DFT-PBE run on TiVO2 (space group R-3m), no spin finished: V/N = 9.5 Å³/atom
DFT-r2SCAN run on hexagonal Pt2Al (space group P-62m) finished: formation energy = -0.78 eV/atom; vs measured: Pt2Al (Pmma): formation enthalpy -264 kJ/mol (quoted from the de Boer 1988 and Pretorius 1991 compilations)
r2SCAN+rVV10 run on hexagonal ThPtC6 (space group P6/mmm) finished: V/N = 12.1 Å³/atom
DFT-r2SCAN run on Fe10N9 (space group P-4m2) finished: density = 5.44 g/cm³, decomposition energy ΔE_d (compound minus competing phases) = 78 meV atom⁻¹, energy of cohesion = 4.79 eV/atom, density of states at the Fermi level = 0.23 per eV per atom
G₀W₀@r2SCAN (with r2SCAN's spin-orbit coupling added) run on monoclinic TlBiF4 (space group P21/m) finished: minimum vertical band gap from one-shot GW with spin-orbit coupling = 5.81 eV, theoretical difference between the direct and fundamental band gaps (G0W0+SOC) = 0.11 eV
DFT-r2SCAN run on rhombohedral Ba11Gd4O17 (space group R-3m) finished: theoretical minimum direct band gap = 2.37 eV
r2SCAN+rVV10 run on hexagonal CsRuO3 (space group P63/mmc) finished: total magnetic moment per atom = 0.60 μB/atom
DFT-PBE run on cubic spinel CuRh2O4 finished: V/N = 11.3 Å³/atom; vs measured: CuRh2O4 (I41/amd): volume 10.76 Å³/atom (295 K, diffraction)
HSEsol run on tetragonal lithium aluminum ditelluride (LiAlTe2) (space group I-42d) finished: total magnetic moment per atom = 0.00 μB/atom
DFT-PBE run on tetragonal LaIrSi3 (space group I4mm), compare: mixture finished: volume per atom (PBE) = 18.29 Å³/atom, PBE formation energy = -0.853 eV/atom; vs measured: volume 18.04 Å³/atom (diffraction)
DFT-PBE run on orthorhombic TmNiAl2 (space group Cmcm) finished: V/N = 17.4 Å³/atom
r2SCAN+rVV10 run on tetragonal RbAuBrCl2 (space group P4/m) finished: total magnetic moment per atom = 0.00 μB/atom
DFT-PBE run on low-temperature orthorhombic NaCN (space group Pmmn) finished: formation energy = -0.18 eV/atom; vs measured: NaCN (cubic, Fm-3m): formation enthalpy -87.49 kJ/mol
scattering in proportion to the density of states in r2SCAN with spin-orbit coupling run on SrSn2Sb2 (space group R-3m), temperature: 300, doping: 20 finished: Seebeck coefficient at room temperature and an electron concentration of 10²⁰ cm⁻³ with a scattering rate proportional to the density of states = -50 μV K⁻¹, p-type Seebeck coefficient S (10²⁰ cm⁻³, 300 K, DOS-proportional scattering) = 18 μV K⁻¹
DFT-r2SCAN run on hexagonal ordered Hf0.75Ti0.25O (space group P-6m2) finished: formation energy = -2.47 eV/atom
r2SCAN+rVV10 run on orthorhombic ordered Rb0.5Na0.5NiF3 (space group Amm2) finished: V/N = 12.6 Å³/atom
r2SCAN, from the Fermi surface run on rhombohedral Zn2AuGaO4 (space group R3m) finished: mean plasma energy ħω_p = 1.97 eV
r2SCAN+rVV10 run on monoclinic tetraselenium tetrasulfide (Se4S4) (space group P2/c) finished: theoretical minimum direct band gap = 1.81 eV
DFT-r2SCAN run on tetragonal Mn2TlPb2As2 (space group I4mm) finished: total magnetic moment per atom = 0.00 μB/atom
r2SCAN+rVV10 run on tetragonal BaCd2ZnSe4 (space group I-42m) finished: V/N = 26.7 Å³/atom
DFT-HSE06 run on orthorhombic ordered HgI1.5Br0.5 (space group Pmm2) finished: theoretical minimum direct band gap = 1.96 eV
DFT-r2SCAN run on Li2EuO2 (space group P-3m1) (remark: the magnetic order is undecided) finished: maximum local magnetic moment = 6.66 μB, saturation magnetic polarisation J_s = 1.41 T, spin polarization ratio at the Fermi energy (absolute value) = 100 %, magnetic energy difference ΔE = E_other − E_FM (lowest-energy other order) = 0.0 meV per magnetic atom
DFT-PBE run on cubic CaGd2 (space group Fd-3m) finished: density = 5.33 g/cm³, decomposition energy ΔE_d (compound minus competing phases) = 147 meV atom⁻¹, energy of cohesion = 2.95 eV/atom, density of states at the Fermi level = 1.68 per eV per atom
DFT-r2SCAN run on Na5Mn5P4N (space group P4/n) finished: formation energy = -0.62 eV/atom